DFT results

compound & symmetry & case & method & remark & result & lab value \\
\hline
trigonal cobalt ditelluride & P$\bar{3}$m1, No. 164 & - & DFT (PBE) & - & calculated bandgap 0.00 eV & CoTe2 (Pnnm): band gap = 0 eV (a metal, no gap) \\
trigonal Ga$_3$InAl$_2$N$_6$ & P31m, No. 157 & - & PET-OMat-S (machine-learned potential) & - & volume per atom 12.0 Å³ per atom & - \\
tetragonal Ni$_6$PtMn & P4/mmm, No. 123 & uniaxial strain ε = +2% along [110] & MACE-MPA-0 (machine-learned potential) & - & strain energy 3.433 meV/atom; uniaxial stress σ (positive in tension) 4.482 GPa & - \\
rhombohedral InGaY$_2$N$_4$ & R3m, No. 160 & - & DFT (PBE) & doubtful: it includes the strain energy of another functional's geometry & heat of formation -0.93 eV per atom & - \\
orthorhombic LaBa$_3$Si$_8$ & Cmmm, No. 65 & - & r2SCAN meta-GGA & - & DOS within ~0.4 eV of E$_F$ 0.509 states/eV per atom & - \\
NaCuF2 & P4/mmm & - & SevenNet-l3i5 (machine-learned potential) & - & bulk modulus B$_0$ 63 GPa & - \\
CrSe2 & P-3m1 & - & rVV10 & - & volume per atom 20.9 Å³ per atom & - \\
zinc-blende aluminum phosphide & - & uniaxial strain ε = -1.6% along [110] & DFT (PBEsol) & - & strain energy 2.073 meV/atom; uniaxial stress σ (positive in tension) -2.030 GPa & - \\
rhombohedral Sn$_2$Sb$_2$Te$_5$ & R3m, No. 160 & (0001) plane strained biaxially by +2% & rev-vdW-DF2 & - & volume per atom 33.9 Å³ per atom & - \\
monoclinic TiVCN & Cm, No. 8 & - & r2SCAN meta-GGA & - & crystal density 5.579 g/cc; mean nearest-neighbour (NN) spacing 2.084 Å; a-axis length 5.140 Å; b 2.968 Å; lattice parameter c 5.165 Å; angle β between the conventional lattice vectors a and c 109.4 ° & - \\
yavapaiite-type MoBaP$_2$O$_8$ & - & +1.6% biaxial strain parallel to (001), zero out-of-plane strain & DFT (PBE) & - & magnetic moment per atom 0.17 μB per atom & - \\
hexagonal WSeTe & P6$_3$mc, No. 186 & (0001) plane strained biaxially by -0.75% & PBE+D3(BJ) & without LO-TO splitting & top zone-centre optical mode 282 cm^-1 & - \\
cubic BiZnPd$_2$ & Fm$\bar{3}$m, No. 225 & - & DFT (PBE) & - & volume per atom 18.1 Å³ per atom & - \\
orthorhombic Al$_2$In$_2$N$_3$P & Pmm2, No. 25 & (001) plane strained biaxially by +0.75% & DFT (PBEsol) & - & volume per atom 14.9 Å³ per atom & - \\
cubic InAg$_2$Lu & Fm$\bar{3}$m, No. 225 & - & DFT (PBE) & - & heat of formation -0.37 eV per atom & - \\
Na4Br3Cl & Pm-3m & at 2 GPa & DFT-LDA & - & hole effective mass (harmonic mean over directions) 0.906 m0 & - \\
trigonal iron phosphate & - & - & DFT (PBEsol) & not the ground state; doubtful & hole effective mass (harmonic mean over directions) 4.152 m0 & - \\
rhombohedral ordered Sn$_{0.2}$Si$_{0.8}$C & R3m, No. 160 & +3.6% biaxial strain parallel to (11$\bar{2}$0), zero out-of-plane strain & GFN1-xTB (tight binding) & - & calculated E$_g$^dir 2.314 eV & - \\
rhombohedral Nb$_4$HfC$_2$N$_3$ & R3m, No. 160 & - & DFT (PBEsol) & - & heat of formation -1.13 eV per atom & - \\
orthorhombic Al$_2$Cu$_2$CoTi & Amm2, No. 38 & - & r2SCAN meta-GGA & - & DOS within ~0.2 eV of E$_F$ 0.489 states/eV per atom & - \\
orthorhombic PtRuPd$_2$Si$_8$ & Pmm2, No. 25 & - & DFT (PBEsol) & doubtful: it includes the strain energy of another functional's geometry & heat of formation -0.40 eV per atom & - \\
hexagonal Pd$_2$Ge & P6$_3$/mmc, No. 194 & keeping the Pd$_2$Si lattice & revTPSS & - & DOS within ~0.2 eV of E$_F$ 0.460 states/eV per atom & - \\
rhombohedral AlInO$_3$ & R3, No. 146 & - & LAK & - & calculated bandgap 3.05 eV & - \\
monoclinic In$_2$GeSiO$_7$ & Cm, No. 8 & +3% biaxial strain parallel to (001), zero out-of-plane strain & SCAN & - & electron band mass 0.29 m0 & - \\
ScAg3C & Pm-3m & - & DFT-LDA & - & bulk modulus B$_0$ 141 GPa & - \\
PtPdTeSe3 & Pc & - & optB88-vdW & doubtful: it relaxed to a cell whose proportions differ from the given one's by over 8% & calculated bandgap 0.10 eV & - \\
B20 AlPt & P2$_1$3, No. 198 & at p = 2 GPa & r2SCAN meta-GGA & - & m.p. 1764 K & AlPt (P213) at ambient pressure: melting point = 1827 K \\
tetragonal NiCoPd & I4mm, No. 107 & - & DFT (PBEsol) & - & heat of formation 0.12 eV per atom & - \\
rhombohedral AlCu$_2$Co & R3m, No. 160 & - & EAM (force field) & without LO-TO splitting & top zone-centre optical mode 290 cm^-1 & - \\
wurtzite GaAs & P63mc & - & DFT (PBEsol) & - & volume per atom 23.1 Å³ per atom & GaAs (F-43m): volume = 22.59 Å³/atom (diffraction) \\
ordered W$_{0.5}$Mo$_{0.5}$Te$_2$ & - & atomically thin sheet, uniaxial strain of +2% parallel to the shortest primitive vector & r2SCAN meta-GGA & - & strain energy 3.599 meV/atom; 2D uniaxial stress σ (positive in tension) 1.569 N/m & - \\
L12 Cu$_3$Au & Pm$\bar{3}$m, No. 221 & - & AM05 & - & heat of formation -0.04 eV per atom & formation enthalpy = -28.45 kJ/mol, or -0.07372 eV/atom (quoted from Orr) \\